Pb2SSe, sheet | PET-OMat-S (machine-learned potential) (remark: without LO-TO splitting) | ω_max(Γ) 237 cm⁻¹
InAlO3 (space group C2/m) | HSE06@PBE | computed Eg^dir 3.812 eV
Co3 Ru1 Si4 (space group R3, no. 146), under biaxial strain of +1% in the (0001) plane | DFT (PBE) | lattice parameter along the a axis 6.446 Å | lattice parameter c 7.810 Å | theoretical density 6.917 g/cm^3 | avg. NN distance rNN 2.326 Å | shortest Co–neighbor distance in the first coordination shell 2.303 Å | maximum distance from Co to its first-shell neighbors 2.828 Å
Cr1 La2 Mn1 S6 (space group Fm-3m, no. 225), using the La2TiMnS6 cell parameters | DFT (PBEsol) | avg. NN distance rNN 2.486 Å | average distance from the Cr site to its 6 nearest neighbors 2.303 Å
Ge1 O6 Si1 Zr1 (space group P2, no. 3) | rigid-ion Morse (force field) | volume 19.0 A^3/atom
Al1 In1 Sb2 (space group R3m, no. 160), under biaxial strain of -0.75% in the (0001) plane | DFT (PBEsol) | volume 31.5 A^3/atom
Ga1 In1 S6 Y2 (space group P-6m2, no. 187) | DFT (PBEsol) | computed Eg^dir 0.378 eV
As2 Co1 Mn1 (space group Pmn21, no. 31), at p = 12 GPa | LAK | net spin moment 0.82 μ_B/atom
cerium hexaboride (space group Pm-3m, no. 221) | PBEsol+D3(BJ) | volume 9.6 A^3/atom [measured: volume = 10.12 Å³/atom (165 K, diffraction)]
PtS2 (space group P-3m1), +2% biaxial strain in the (0001) plane | PBE+D3(BJ) (remark: without LO-TO splitting) | ω_max(Γ) 326 cm⁻¹ [measured: PtS2 (P-3m1): highest zone-centre phonon = 343 cm⁻¹ (film, Raman)]
Mg1 O6 Zn5 (space group P3m1, no. 156), under biaxial strain of +2% in the (0001) plane | PBE+D3 (remark: doubtful: the differences between the cells may be largely numerical noise or rounding) | hole effective mass (harmonic mean over directions) 0.664 m_e
anatase-type zirconium oxide, +2% equibiaxial strain in (001), other strain components zero | B3LYP | computed Eg^dir 5.898 eV [measured: unstrained ZrO2 (monoclinic, P21/c): smallest direct gap = 5.3 eV (electron energy loss spectroscopy)]
Al1 B1 N2 (space group P3m1, no. 156) | DFT (PBEsol) | volume 8.2 A^3/atom
Al2 Ga1 In1 N8 Sc4 (space group P2/m, no. 10), +2% [010] uniaxial strain, lateral dimensions fixed | r2SCAN+rVV10 | electron effective mass m* 0.34 m_e
YAlO3 (space group Imma) | DFT (PBEsol) | polycrystalline shear modulus in the Voigt-Reuss-Hill approximation 104.2 GPa | Young's modulus (Voigt–Reuss–Hill average) 266.4 GPa | νH 0.278 | polycrystalline longitudinal elastic wave velocity vl 7.925 km s⁻¹ | S-wave velocity of the polycrystalline material 4.392 km s⁻¹ [measured: YAlO3 (Pnma): longitudinal speed of sound = 8.13 km/s (at room temperature, from the elastic moduli and density); YAlO3 (perovskite structure, Pnma): transverse speed of sound = 4.57 km/s (polycrystal)]
As2 B3 In2 N3 (space group R3m, no. 160), at p = 6 GPa | DFT (r2SCAN) | computed energy band gap 0.00 eV
B3 Ga1 P4 (space group P-43m, no. 215) | PET-OMat-S (machine-learned potential) | formation enthalpy -0.21 eV/atom
yttrium tantalate (space group P-4m2, no. 115) | DFT (PBE) | volume 11.6 A^3/atom [measured: YTaO4 (P2/c): volume = 12.21 Å³/atom (diffraction)]
Hf2N2S (space group P63/mmc), -1.5% biaxial strain in the (0001) plane | PET-OMat-S (machine-learned potential) | strain energy per atom 8.212 meV/atom | direction-averaged in-plane stress σip (positive for tension) -6.290 GPa
Cd1 Se5 Zn4 (space group I-4m2, no. 119), +2.4% equibiaxial strain in (001), other strain components zero | DFT (PBE) | avg. NN distance rNN 2.549 Å | shortest Cd–neighbor distance in the first coordination shell 2.696 Å | maximum distance from Cd to its first-shell neighbors 2.696 Å
C1 Fe1 O2 Sr1 (space group P4/mmm, no. 123) | DFT (PBEsol) | DOS near EF (about ±0.2 eV) 0.360 states/eV per atom | spin polarization near the Fermi level -1.71 % | highest spin moment of any atom 2.013 μB
Ni1 Ti2 (space group Fd-3m, no. 227), at p = 3 GPa | DFT (PBEsol) (remark: doubtful: the cell may not be fully relaxed) | volume 14.1 A^3/atom [measured: Ni1 Ti2 (Fd-3m) at ambient pressure: volume = 15.11 Å³/atom (diffraction)]
Fe1 Li1 Nb2 O6 (space group Pmm2, no. 25), at p = 8 GPa | DFT (r2SCAN) | lattice parameter along the a axis 3.535 Å | b lattice parameter 7.758 Å | lattice parameter c 3.970 Å | theoretical density 5.256 g/cm^3 | avg. NN distance rNN 1.954 Å
příbramite (copper antimony diselenide) (space group Pnma, no. 62) | hybrid DFT (HSE06) | computed Eg^dir 1.262 eV
As1 Ca2 Rb2 Sb1 (space group P4mm, no. 99), under biaxial strain of +1.5% in the (001) plane | MACE-MPA-0 (machine-learned potential) | strain energy per atom 1.722 meV/atom | direction-averaged in-plane stress σip (positive for tension) 0.481 GPa
C2 Si1 Zr1 (space group P3m1, no. 156), P3m1 ordering, 25% unlike pairs | DFT (PBE) | computed energy band gap 0.78 eV
Au1 Bi1 S2 (space group P3m1, no. 156) | DFT (PBE) | DOS near EF (about ±0.2 eV) 0.260 states/eV per atom | mean Fermi velocity ⟨vF⟩ 4.942 10⁵ m/s
lead zirconium oxide (space group Amm2, no. 38), ε_[010] = +0.75%, uniaxial | DFT (PBEsol) | strain energy per atom 0.409 meV/atom | σ_uniaxial (tensile > 0) 1.344 GPa
n = 2 Ruddlesden–Popper Sr3Ti2O7 | r2SCAN+SOC | electron effective mass m* 0.64 m_e
gallium(II) selenide, two-dimensional (2D) nanosheet | HSE03 | EA 3.71 eV
Hf1 Se6 V1 Zr1, two-dimensional (2D) nanosheet | DFT-LDA | computed energy band gap 0.00 eV
Al4 Ge1 S10 Si1 (space group Pmn21, no. 31) | DFT-LDA | computed Eg^dir 1.893 eV